At the PBEsol+SOC level, Ca<sub>2</sub>SnF<sub>8</sub> (C2/m) shows a calculated E<sub>g</sub> of 4.80 eV.
According to LDA+SOC, CoSn2 (I4/mcm) (-3% uniaxial strain along [110]) has a calculated E<sub>g</sub> of 0.00 eV.
According to HSE06, SnCd3SSe3 (R3m) (at 1.5 GPa) has a calculated E<sub>g</sub> of 0.00 eV.
At the HSE06 level, HfRhBi (F-43m) shows a calculated E<sub>g</sub> of 0.78 eV.
According to DD-r2SCANH+SOC, NaAgCaSnS4 (I-4) has a calculated E<sub>g</sub> of 3.43 eV.
At the LMBJ level, CaMgS<sub>2</sub> (R-3m) shows a calculated E<sub>g</sub> of 3.72 eV.
At the LDA level, MgZnSSe (R3m) (at 0.5 GPa) shows a calculated E<sub>g</sub> of 1.45 eV.
Experiment gives unstrained MgSe (zinc blende, F-43m) a band gap of 4.05 eV (300 K). At the LDA (VWN) level, rock-salt MgSe (Fm-3m) (uniaxial [001] strain of +3.6%) shows a calculated E<sub>g</sub> of 1.44 eV.
Experiment gives Si0.5Ge0.5 (alloy, amorphous) an optical gap of 1.43 eV (film, hydrogenated a-Si,Ge:H, about 50 at.% Ge, magnetron sputtered, Tauc plot). According to r²SCAN, zinc-blende SiGe (F-43m) (+2% biaxial strain in the (110) plane, other dimensions held) has a calculated E<sub>g</sub> of 0.69 eV.
At the M11-L level, NaAlS<sub>2</sub> (R3m) shows a calculated E<sub>g</sub> of 2.64 eV.
At the HSE06 level, CrC<sub>4</sub> (Pnnm) (cell parameters taken from CrB<sub>4</sub>) shows a calculated E<sub>g</sub> of 0.00 eV.
According to r²SCAN, ZrMoS<sub>2</sub>Te<sub>2</sub> (P3m1) has a calculated E<sub>g</sub> of 0.00 eV.
According to HSE06, Nb<sub>2</sub>MoO<sub>8</sub> (Cmm2) has a calculated E<sub>g</sub> of 2.52 eV.
Experiment gives AlP (cubic, F-43m) a band gap of 2.42 eV. At the HSE06 level, wurtzite AlP (P63mc) shows a calculated E<sub>g</sub> of 2.68 eV.
At the DD-RSH-CAM level, BaCaMo2O8 (I-4) shows a calculated E<sub>g</sub> of 6.89 eV.
Measurements on unstrained AgGaSe2 (I-42d) find a band gap of 1.8 eV (powder, optical band gap). At the evGW0@r2SCAN level, AgGaSe<sub>2</sub> (P-4m2) (uniaxial [110] strain of +0.8%) shows a calculated E<sub>g</sub> of 0.87 eV.
In the lab, Mg0.25Zn0.75S (alloy, P63mc) shows a band gap of 3.95 eV (film, 300 K, optical transmission). At the vdW-DF-cx+U level, ordered Mg<sub>0.25</sub>Zn<sub>0.75</sub>S (R3m) shows a calculated E<sub>g</sub> of 2.58 eV.
Experimentally, Ar (solid) at ambient pressure has a band gap of 14.2 eV (ionization to conduction band bottom). At the PBE0-1/3 level, hcp Ar (under an applied pressure of 8 GPa) shows a calculated E<sub>g</sub> of 12.83 eV.
According to TPSS, L10 VPt (uniaxial [001] strain of -1%) has a calculated E<sub>g</sub> of 0.00 eV.
At the PBEsol level, ordered Ba<sub>0.75</sub>Ca<sub>0.25</sub>S (Cmmm) shows a calculated E<sub>g</sub> of 1.93 eV.
At the DD-r2SCANH level, NaBrF<sub>2</sub> (P6<sub>3</sub>/mmc) (uniaxial [0001] strain of -0.5%) shows a calculated E<sub>g</sub> of 5.71 eV.
At the PBEsol level, Ta<sub>3</sub>V<sub>3</sub>N<sub>4</sub> (P4mm) shows a calculated E<sub>g</sub> of 0.00 eV.
According to PBEsol, ordered Mg<sub>0.75</sub>Hg<sub>0.25</sub>S (Cmmm) (+1.8% shear deformation between [100] and [010]) has a calculated E<sub>g</sub> of 0.17 eV.
At the optB88-vdW level, BaCuAs2 (R-3m) (on the lattice of BaRhAs2) shows a calculated E<sub>g</sub> of 0.00 eV.